When MoAl5 [P321] is calculated with r2SCAN, the cell length a is 4.893 Å, the c is 43.84 Å, the mass density is 4.218 g cm⁻³, the nearest-neighbor distance averaged over all atoms is 2.709 Å and the shortest Mo nearest-neighbor distance is 2.696 Å. In experiments on it, a = 4.933, c = 43.98 Å (diffraction). In experiments on MoAl5 (phase not stated), the density is 3.981 g/cm³ (X-ray).
When Sc₆Mn₃AlGa₂C₃ [C2/m, #12] (uniaxial strain ε = -2.4% along [100]) is calculated with r2SCAN, the cell length a is 9.538 Å, the cell length b is 6.479 Å, the c is 7.404 Å, the mass density is 4.698 g cm⁻³, the nearest-neighbor distance averaged over all atoms is 2.213 Å and the shortest C–X distance (X in the first shell) is 1.830 Å.
When LaCu₂Ga [P6₃/mmc, #194] is calculated with r2SCAN, the cell length a is 4.227 Å, the c is 10.08 Å, the mass density is 7.146 g cm⁻³, the nearest-neighbor distance averaged over all atoms is 2.614 Å and the shortest Cu nearest-neighbor distance is 2.486 Å.
We ran r2SCAN on AgCuPdSn [Pmmm, #47] and found that its cell length a is 3.748 Å, its cell length b is 4.086 Å, its c is 4.240 Å, its mass density is 10.14 g cm⁻³ and its nearest-neighbor distance averaged over all atoms is 2.772 Å.
We ran r2SCAN on Co₄PtAl₅ [P4/mmm, #123] and found that its cell length a is 2.804 Å, its c is 15.10 Å, its mass density is 7.912 g cm⁻³ and its nearest-neighbor distance averaged over all atoms is 2.470 Å.
We ran HSE06 on Ga₃Al₂P₄As [R3m, #160] and found that its cell length a is 3.895 Å, its c is 47.69 Å, its mass density is 3.672 g cm⁻³, its nearest-neighbor distance averaged over all atoms is 2.374 Å, its shortest Ga–X distance (X in the first shell) is 2.368 Å and its distance from Ga to its farthest first-shell neighbor is 2.453 Å.
When Zn₂SbNi₃O₈ [R-3m, #166] is calculated with r2SCAN (remark: not the ground state), the cell length a is 5.897 Å, the c is 14.86 Å, the mass density is 6.196 g cm⁻³ and the nearest-neighbor distance averaged over all atoms is 1.974 Å.
We ran r2SCAN+D3(BJ) on monoclinic CBr₄ (under an applied pressure of 6 GPa) and found that its cell length a is 19.39 Å, its cell length b is 10.70 Å, its c is 18.98 Å, its mass density is 4.869 g cm⁻³, its nearest-neighbor distance averaged over all atoms is 1.927 Å and its shortest C–X distance (X in the first shell) is 1.921 Å. In the lab, CBr4 (C2/c) at ambient pressure shows a density of 3.42 g/cm³.